At the DFT-LDA level, a two-dimensional (2D) nanosheet of SnBiSbTe₄ [#160] (2 layers) shows a cleavage energy of 0.31 J/m2.
At the DFT (PBEsol) level, carbon at the nitrogen position (site 2 of 4) in YScAl₄N₆ [#8] (1 in 18) shows a lattice constant a of 5.728 Å, a lattice constant b of 9.967 Å, a lattice constant c of 5.066 Å, a mean distance from the doped site to its 4 nearest neighbours of 2.026 Å and a change in volume per atom of 0.855 %.
According to DFT (PBE), TiO₂ [#137] has a volume of 10.2 Å³/atom. In experiments on TiO2 (P42/mnm), the volume is 10.41 Å³/atom (diffraction).
According to DFT (PBEsol), InGaAsSb(11-20) surface [#156] (8.6 Å film) has a surface energy of 0.47 J/m2.
According to DFT (PBEsol), magnesium at the indium position (site 1 of 4) in In₄GaAlP₆ [#1] (1 in 16) has a substitution energy of 0.19 eV.
According to DFT (PBEsol), Mo₂AsP₃ [#8] has a density of 6.674 g/cm³, a mean distance to the nearest neighbour of 2.423 Å, a lattice constant a of 8.592 Å, a lattice constant b of 3.164 Å, a lattice constant c of 7.505 Å and a β of the conventional cell of 118.7 °.
According to r2SCAN meta-GGA, the (111) surface of Ba2Si [Fm-3m] (18.5 Å film) has an ionization energy of 1.93 eV.
According to PBE+D3(BJ), a two-dimensional (2D) nanosheet of CuSnO₂ [#99] (1 layer) has a work function of 5.09 eV.
According to DFT (PBEsol), Ag₂CuSn(100) surface [#59] (9.4 Å film) has a density of states within about 0.2 eV of the Fermi level of 0.299 states/eV per atom.
At the DFT-LDA level, nitrogen at the oxygen position in α-SnO [#129] (1 in 16) (remark: doubtful: it includes the strain energy of another functional's geometry) shows a substitution energy of 3.26 eV.
According to PBE+rVV10L, a two-dimensional (2D) nanosheet of β-GaSe (4 layers) has an ionization energy of 5.25 eV. In the lab, GaSe (phase not stated) shows an ionisation energy of 5.4 eV.
At the DFT (PBEsol) level, the neutral cadmium vacancy in CdHgTe₂ [#156] (36-atom cell) shows a mean outward shift of the defect site's first shell of neighbours of -0.297 Å and a largest shift of a host atom of 0.349 Å.
At the r²SCAN+D3(BJ) level, a neutral iodine-on-tellurium antisite defect in BiTeI [#156] (27-atom cell) shows a mean outward shift of the defect site's first shell of neighbours of 0.111 Å and a largest shift of a host atom of 0.111 Å.
At the PBE+D3(BJ) level, P substituting for Te (site 3 of 3) in SbTe [P-3m1] (1 in 18) shows a lattice constant a of 4.251 Å, a lattice constant c of 23.40 Å, a mean distance from the doped site to its 6 nearest neighbours of 3.008 Å and a change in volume per atom of -1.712 %.
At the DFT (PBE) level, CoCuO4 [Cmmm] (remark: doubtful) shows a volume of 9.8 Å³/atom.
At the PET-MAD-S 1.6 (machine-learned potential) level, In3Ga3Al2Sb8 [Cm] shows a longitudinal speed of sound in a polycrystal of 3.844 km/s, a transverse speed of sound in a polycrystal of 2.134 km/s and an elastic Debye temperature of 224.5 K.
At the r2SCAN meta-GGA level, the neutral oxygen vacancy (site 7 of 10) in Ta₃NbO₁₀ [#6] (28-atom cell, from the pure elements) shows a defect formation energy of 6.06 eV.
According to r2SCAN meta-GGA, Li₂GeO₃ [#36] has a lattice constant a of 9.583 Å, a lattice constant b of 5.449 Å, a lattice constant c of 4.852 Å, a density of 3.526 g/cm³, a mean distance to the nearest neighbour of 1.802 Å and a shortest distance between two atoms of 1.715 Å. Measurements on Li2GeO3 (Cmc21) find a = 9.634, b = 5.481, c = 4.843 Å (diffraction, on the paper's own axes) and a density of 3.53 g/cm³ (orthorhombic).
At the WC level, MgBC [P-6m2] shows a density of states within about 0.4 eV of the Fermi level of 0.166 states/eV per atom.
At the PBE+D3(BJ) level, bromine at the sulfur position in Zr₂Pt₃S₂Se₈ [#164] (1 in 6) shows a substitution energy of 0.11 eV.
According to DFT (PBE), carbon at the germanium position in PbGe [#216] (1 in 16) has a density of states within about 0.4 eV of the Fermi level of 0.205 states/eV per atom.
At the DFT (PBEsol) level, a neutral Ag-on-Nb antisite (site 1 of 2) in Nb3Ag [P2/m] (32-atom cell, Nb-rich) shows a defect formation energy of 0.31 eV.
At the r2SCAN meta-GGA level, CaBe₂As₂(11-20) surface [#164] (3.9 Å film) shows a mean distance to the nearest neighbour of 2.345 Å, a distance between the film's outermost nuclei of 2.048 Å and a shortest distance between two atoms of 2.207 Å.
According to r²SCAN+D3(BJ), InGaSeTe [Cm] (remark: doubtful: it includes the strain energy of another functional's geometry) has an energy of formation of -0.45 eV/atom.